tetragonal ordered Mg0.5Zn0.5Te (space group P-4m2, #115) by r2SCAN meta-GGA -> volume per atom 31.1 Å3/atom
rhombohedral Ni3RhGa4 (space group R3, #146) by r2SCAN meta-GGA -> volume per atom 12.8 Å3/atom
rhombohedral Sb4S3 (space group R-3m, #166) by r²SCAN+rVV10 -> volume per atom 26.4 Å3/atom
MgRu2P (space group Cmcm) by r2SCAN meta-GGA -> volume per atom 14.3 Å3/atom
orthorhombic NiIrGe2 (space group Pmc21, #26) by r2SCAN meta-GGA -> volume per atom 14.5 Å3/atom
orthorhombic Ga2Se2S (space group Imm2, #44) by r²SCAN+rVV10 -> volume per atom 23.7 Å3/atom
orthorhombic DyGa (space group Cmcm, #63) by r2SCAN meta-GGA -> volume per atom 23.6 Å3/atom; vs lab value: volume = 24.02 Å³/atom (diffraction)
orthorhombic CaGa2S4 (space group Cccm, #66) by r²SCAN+rVV10 -> volume per atom 21.7 Å3/atom; vs lab value: CaGa2S4 (P21/c): volume = 22.55 Å³/atom (270 K, diffraction)
rhombohedral Zr4CN3 (space group R-3m, #166) by OFR2 -> volume per atom 12.2 Å3/atom
monoclinic Hg5Se (space group C2/m, #12) by r²SCAN+rVV10 -> volume per atom 25.1 Å3/atom
triclinic Ca16CoSi7O32 (space group P1, #1) by r²SCAN0 -> volume per atom 12.2 Å3/atom
MgZr2N (space group R-3m) by DFT (PBEsol) -> volume per atom 17.6 Å3/atom